Calculated properties

| Crystal | Space group | Case | Theory | Remark | Result | experiment |
|---|---|---|---|---|---|---|
| BaGeAs | P-6m2, no. 187 | - | DFT-r2SCAN | doubtful | electronic DOS in a window of about ±0.2 eV centered on the Fermi energy 0.419 states/eV per atom; Fermi velocity averaged over the Fermi surface 6.633 10⁵ m/s | - |
| TiGeSi2O8 | Immm | -1.6% biaxial strain in the (001) plane | DFT-r2SCAN | - | computed energy gap 2.2 eV | - |
| Ta4SrBaO12 | P2/m, no. 10 | - | DFT-PBEsol | - | direction-averaged optical dielectric constant 4.883; directionally averaged long-wavelength refractive index 2.210 | - |
| SnK2STe2 | P3m1, no. 156 | - | SG4 | - | average volume per atom 31 Å³ per atom | - |
| PbO2 | I41/amd | +3% biaxial strain in the (100) plane | PET-MAD-S 1.6 (machine-learned potential) | without LO-TO splitting | maximum zone-center phonon frequency (no LO-TO splitting) 654 cm^-1 | unstrained PbO2 (P42/mnm): highest zone-centre phonon 653 cm⁻¹ (Raman) |
| LiBaScAs2 | I-4m2 | - | DFT-PBEsol | doubtful | static dielectric constant ε0 23 | - |
| Au2BaO2 | I4_1/amd, no. 141 | - | DFT-HSE06 | - | minimum optical phonon frequency ω_min at the Γ point (imaginary modes negative) -72.30 cm^-1 | - |
| Zn2Cd3S4Se | R3m, no. 160 | -1.5% uniaxial strain along [11-20], other dimensions held | DFT-HSE06 | - | nearest-neighbor distance averaged over all atoms 2.440 Å; minimum distance from Zn to its nearest neighbors 2.332 Å; maximum first-shell Zn–neighbour separation r_max 2.434 Å | - |
| GaCsSbH | P3m1, no. 156 | - | DFT-PBEsol | doubtful: two programs disagree under PBEsol | static dielectric constant ε0 13 | - |
| ZrHfSi | Ima2, no. 46 | - | DFT (LDA) | - | computed energy gap 0.0 eV | - |
| Al4CuCoTa4 | Amm2, no. 38 | - | DFT-HSE06 | - | magnetic moment 0.2 Bohr magnetons per atom | - |
| Ti4PAsBiSb | P2/m | -3% biaxial strain in the (001) plane | DFT-PBEsol | - | computed energy gap 0.0 eV | - |
| MnCaF6 | R-3, no. 148 | +1% biaxial strain in the (0001) plane | DFT-HSE06 | without LO-TO splitting | maximum zone-center phonon frequency (no LO-TO splitting) 654 cm^-1 | - |
| V2Nb4C3 | P31m, no. 157 | - | SevenNet-l3i5 (machine-learned potential) | - | E_form -0.4 eV/atom | - |
| CoCuAl | I4mm | -1.2% uniaxial strain along [110] | DFT-r2SCAN | - | a-axis length 2.817 Å; c-axis lattice parameter 8.703 Å; crystallographic density Dx 7.186 g/cc; nearest-neighbor distance averaged over all atoms 2.420 Å; minimum distance from Cu to its nearest neighbors 2.473 Å; maximum first-shell Cu–neighbour separation r_max 2.873 Å | - |
| MoNb2TiN4 | P3m1, no. 156 | - | BLYP | - | computed energy gap 0.0 eV | - |